Calculations on In2NP (P-6m2) with rVV10 yield a mean atomic volume of 22.4 Å³ per atom. With PET-MAD-S 1.6+D3(BJ) (machine-learned potential), we obtain for PbSc2TiO6 (R32) (at 6 GPa) a mean atomic volume of 12.1 Å³ per atom. With rev-vdW-DF2, we obtain for cubic GeSe a mean atomic volume of 22.4 Å³ per atom. In experiments on GeSe (Pnma), the volume is 22.57 Å³/atom (diffraction). With optB88-vdW, we obtain for CoSb3 (cobalt antimonide) (Im-3) a mean atomic volume of 24.6 Å³ per atom. In experiments on it, the volume is 23.05 Å³/atom (diffraction). Calculations on HfO2 (Pca21) (+2% biaxial strain in the (001) plane) with SevenNet-0 (machine-learned potential) yield a mean atomic volume of 11.6 Å³ per atom. Experiment gives unstrained HfO2 (P21/c) a volume of 11.53 Å³/atom (diffraction). With vdW-DF, we obtain for ReSTe (P63mc) a mean atomic volume of 23.3 Å³ per atom. As measured, ReSTe (F-43m) has a volume of 21.19 Å³/atom (diffraction). Calculations on NbReS4 (niobium rhenium sulfide) (P-6m2) with rev-vdW-DF2 yield a mean atomic volume of 18.4 Å³ per atom. Calculations on CaCoSO (Cmcm) with MACE-MPA-0 (machine-learned potential) yield a mean atomic volume of 16.3 Å³ per atom.